Calculated properties

Compound & Symmetry & Functional & Result & experimental value \\
\hline
hexagonal CdSe & - & PET-OMAD-S+D3(BJ) (machine-learned potential) & elastic constant C44 11.34 GPa; Poisson's ratio (Hill average) 0.393; longitudinal speed of sound in a polycrystal 3.544 km/s; transverse speed of sound in a polycrystal 1.490 km/s; elastic Debye temperature 166.7 K & C44 = 13.4 GPa, Poisson's ratio = 0.38 (polycrystal, 295 K, from pulse-echo speeds of sound), longitudinal speed of sound = 3.86 km/s (300 K), transverse speed of sound = 1.59 km/s, Debye temperature = 181 K \\
hafnium titanium nickel silicide HfTiNi₂Si₂ & #160 & MACE-MPA-0 (machine-learned potential) & elastic constant C44 71.14 GPa; Poisson's ratio (Hill average) 0.290; longitudinal speed of sound in a polycrystal 5.887 km/s; transverse speed of sound in a polycrystal 3.203 km/s; elastic Debye temperature 429.1 K & - \\
scandium indium nitride Sc₂In₃N₅ & #160 & PET-OMAD-S (machine-learned potential) & elastic constant C44 36.91 GPa; Poisson's ratio (Hill average) 0.346; longitudinal speed of sound in a polycrystal 5.941 km/s; transverse speed of sound in a polycrystal 2.885 km/s; elastic Debye temperature 391.6 K & - \\
Y₃PTe₂ & #164 & PET-OMat-S (machine-learned potential) & elastic constant C44 50.73 GPa; Poisson's ratio (Hill average) 0.276; longitudinal speed of sound in a polycrystal 4.401 km/s; transverse speed of sound in a polycrystal 2.448 km/s; elastic Debye temperature 270.4 K & - \\
cadmium zinc sulfide Cd₄ZnS₅ & #82 & SevenNet-0 (machine-learned potential) & elastic constant C44 25.30 GPa; Poisson's ratio (Hill average) 0.361 & - \\
Ga₄Al₃P₃Sb₄ & #160 & MACE-MPA-0 (machine-learned potential) & elastic constant C44 26.51 GPa; Poisson's ratio (Hill average) 0.291; Vickers hardness (empirical estimate) 4.325 GPa & - \\
titanium niobium oxide TiNbO₄ & #109 & SevenNet-l3i5 (machine-learned potential) & elastic constant C44 73.82 GPa; Poisson's ratio (Hill average) 0.329; longitudinal speed of sound in a polycrystal 7.938 km/s; transverse speed of sound in a polycrystal 4.006 km/s; elastic Debye temperature 591.9 K & - \\
niobium carbide Nb₃C₂ & #167 & PET-OMat-S (machine-learned potential) & elastic constant C44 135.9 GPa; Poisson's ratio (Hill average) 0.278; longitudinal speed of sound in a polycrystal 7.351 km/s; transverse speed of sound in a polycrystal 4.077 km/s; elastic Debye temperature 572.1 K & - \\
cobalt nickel tungsten phosphide CoNiW₂P₄ & #164 & PET-OMat-S (machine-learned potential) & elastic constant C44 142.0 GPa; Poisson's ratio (Hill average) 0.265; longitudinal speed of sound in a polycrystal 5.928 km/s; transverse speed of sound in a polycrystal 3.352 km/s; elastic Debye temperature 467.0 K & - \\
Na2TeF6 & P312 & WC & elastic constant C44 14.68 GPa; highest zone-centre vibration of the computed cell 492.1 cm⁻¹; Poisson's ratio (Hill average) 0.297; longitudinal speed of sound in a polycrystal 3.636 km/s; transverse speed of sound in a polycrystal 1.952 km/s; elastic Debye temperature 259.4 K & - \\
hafnium molybdenum oxide HfMoO₄ & #141 & GGA-PBEsol & elastic constant C44 96.88 GPa; largest spin moment on one atom 1.381 μB; Poisson's ratio (Hill average) 0.294; longitudinal speed of sound in a polycrystal 7.046 km/s; transverse speed of sound in a polycrystal 3.803 km/s; elastic Debye temperature 581.8 K & - \\
yttrium vanadium nitride YVN₂ & #194 & GGA-PBEsol & elastic constant C44 155.5 GPa; Poisson's ratio (Hill average) 0.233; longitudinal speed of sound in a polycrystal 8.249 km/s; transverse speed of sound in a polycrystal 4.865 km/s; elastic Debye temperature 724.9 K & - \\